Calculated properties

crystal, space group, case, measured, theory, remark, result
Sn₂GeTe₃, P3̄m1, -2% biaxial strain parallel to (0001), -, MS2, -, volume per atom 28 Å³ per atom
LiCu4PAs2, P4/mmm, -, -, PET-OMAD-S (machine-learned potential), without LO-TO splitting, highest-frequency Γ mode without LO–TO splitting 546 1/cm
SnPb5C4Ge2, P3m1, at 2 GPa, -, GGA-PBE, -, N(E) within ~0.4 eV of EF 0.239 states/eV per atom
ordered In₀.₅Ga₀.₅S, P6̄m2, -, -, PBE+D3(BJ), -, lattice parameter a 3.727 Å; lattice constant c 15.84 Å; crystallographic density Dx 4.333 g/cm³; ⟨dNN⟩ 2.441 Å; distance from sulfur to the closest atom in its first coordination shell 2.382 Å; maximum distance from S to its first-shell neighbors 2.500 Å
NaNiSiO₄, P2₁2₁2₁, -, -, PBE+U, -, total magnetic moment per atom 0.0 μ_B/atom
Ni2Ti2N3F3, R3, +2% biaxial strain in the (0001) plane, -, GGA-PBE, doubtful, electron effective mass 1.49 m0
ordered Ta₀.₂₅Nb₀.₇₅N, C2/m, -, -, r²SCAN, -, lattice parameter a 10.32 Å; b-axis lattice constant 3.096 Å; lattice constant c 5.478 Å; crystallographic density Dx 9.914 g/cm³; ⟨dNN⟩ 2.154 Å; β angle of the conventional unit cell 99.33 degrees
TiTaW₆, Pmmm, -, -, EAM (force field), -, GH 128.1 GPa; VRH Young's modulus 330.1 GPa; Poisson's ratio (Voigt–Reuss–Hill average) 0.288; polycrystalline longitudinal elastic wave velocity vl 5.026 km s⁻¹; transverse elastic wave velocity in the polycrystal 2.742 km s⁻¹; Debye temperature from elastic constants 359.7 K
Pt₄TiSi₃, Pm, -, -, revTPSS, doubtful: it includes the strain energy of another functional's geometry, E_f -0.7 eV/atom
monoclinic zirconia, -, -4.5% biaxial strain parallel to (001), "ZrO2 (monoclinic (baddeleyite), P21/c): a = 5.145, b = 5.208 Å (on the paper's own axes); unstrained ZrO2 (α, P21/c): density = 5.68 g/cm³", GGA-PBEsol, -, lattice parameter a 4.897 Å; b-axis lattice constant 4.978 Å; lattice constant c 5.510 Å; crystallographic density Dx 6.155 g/cm³; ⟨dNN⟩ 2.021 Å; distance from oxygen to the closest atom in its first coordination shell 1.987 Å
8H-zinc sulfide, -, -, band gap = 3.83 eV (8H), HSE06@PBE, -, calculated lowest direct band-gap energy E_dir 3.332 eV
InAl₂GaO₆, Cm, -, -, SevenNet-0 (machine-learned potential), -, volume per atom 11 Å³ per atom
GeSi₂N₄, R3m, P = 16 GPa, -, r²SCAN, -, lattice parameter a 5.482 Å; lattice constant c 13.51 Å; crystallographic density Dx 5.239 g/cm³; ⟨dNN⟩ 1.811 Å; distance from nitrogen to the closest atom in its first coordination shell 1.759 Å; maximum distance from N to its first-shell neighbors 1.937 Å
Ba2ZrFeO6, Fm-3m, at 12 GPa, -, GGA-PBE, doubtful, total magnetic moment per atom 0.2 μ_B/atom
CaLaTi2O6, Fm-3m, -, -, GGA-PBE, -, K0 181 GPa
Sb₂Se₂Te, -, "two-dimensional structure, in-plane εxx = εyy = +3%", -, LDA, -, total energy per atom referenced to zero strain 14.60 meV per atom; avg. in-plane σ2D (tension > 0) 2.568 N/m